crystal & symmetry & case & functional & remark & result & experiment \\
\hline
Ca2RuO4 (calcium ruthenium oxide) & P2_1/c & neutral oxygen vacancy, μ_O at the O-rich limit & r²SCAN & - & ΔE_f 3.8 eV & - \\
Tl2Nb4O11 (thallium niobium oxide) & C2/c & (10-1) slab & HSE06, as a correction to r2SCAN+rVV10 & a learned potential puts a cut that couldn't be used 0.08 J/m² lower & IP_HSE06 6.45 eV; HSE06 electron affinity 3.99 eV & - \\
(110)-oriented Mn2YB2C surface & I4/mmm & - & r²SCAN & - & electron work function 3.7 eV & - \\
(001)-oriented stannite ZnCu2GeS4 surface & I-42m & - & r²SCAN & may be polar & surface formation energy 1.3 J m⁻² & - \\
Ti4N3 & I4/mmm & (100) surface & r²SCAN & - & electron work function 3.0 eV & - \\
MgSb2O6 & P4_2/mnm & - & HSE & - & net magnetic moment μ 0.0 μ_B/atom & - \\
Ca3Ir2 intermetallic & R-3 & (10-10) slab & r²SCAN & - & surface formation energy 0.8 J m⁻² & - \\
Mg3Si2Se6 & P-31c & - & r2SCAN+rVV10 & - & incompressibility 47 GPa & - \\
YIrZn intermetallic & Pnma & - & r²SCAN & - & incompressibility 125 GPa & - \\
NiAg71Al8 intermetallic & Pm & (001) slab, slab: large & r²SCAN & - & r²SCAN adsorption energy of H2O -0.39 eV; r²SCAN adsorption energy of NH3 -0.74 eV; r2SCAN adsorption energy difference (H2O minus NH3) 0.34 eV & - \\
HgCrO4 (mercury chromium oxide) & I4_1/amd & - & r2SCAN+U & - & density ρ 6.49 g/cm³; formation energy with respect to competing phases 56 meV atom⁻¹ & HgCrO4 (monoclinic): density = 6.06 g/cm³ (298 K) \\
ThSi & Cmcm & - & r2SCAN+rVV10 & - & incompressibility 103 GPa & - \\
RbLuO2 (rubidium lutetium oxide) & P6_3/mmc & - & r²SCAN & - & atomic volume 16 A^3/atom & RbLuO2 (R-3m): volume = 15.98 Å³/atom (diffraction) \\
Sc3Zr2Bi3 intermetallic & P6_3/mcm & (10-10) slab & r2SCAN+rVV10 & - & electron work function 4.0 eV & - \\
Hg2NbVO6 (mercury niobium vanadium oxide) & P1 & (1-10) slab & r2SCAN+rVV10 & - & surface formation energy 0.6 J m⁻² & - \\
BeThO3 (beryllium thorium oxide) & Pm-3m & - & r²SCAN & - & incompressibility 250 GPa & - \\
GdZn8In14AlSn8Sb32 & P-4 & - & HSE & - & calculated E_g 0.6 eV & - \\
Sc3WRu4 intermetallic & P4/mmm & (221) slab & r²SCAN & - & surface formation energy 2.6 J m⁻² & - \\
CdSiP2 & Pna21 & - & r²SCAN & - & shear modulus 42 GPa; elastic modulus (E) 107 GPa & - \\
Tb8Ag8LiRb15Cl48 & Fmm2 & - & r2SCAN+rVV10 & 4f moments left out & net magnetic moment μ 0.0 μ_B/atom & - \\
La2Zr2O7 & Fd-3m & - & HSE & - & high-frequency dielectric constant 4.18; frequency of the lowest Γ-point optical mode 47 1/cm; highest Γ-point phonon frequency including LO–TO splitting 747 1/cm & - \\
Li2PaBr6 (lithium protactinium bromide) & Pnnm & - & r2SCAN+rVV10 & - & shear modulus 13 GPa; elastic modulus (E) 32 GPa & - \\
(10-12)-oriented Ta4CN3 surface & P6_3/mmc & - & r²SCAN & - & surface formation energy 3.0 J m⁻² & - \\
(111)-oriented CuCoLaCaGe2N2 surface & Pmm2 & - & RPBE & - & N adsorption energy (RPBE) 0.42 eV & - \\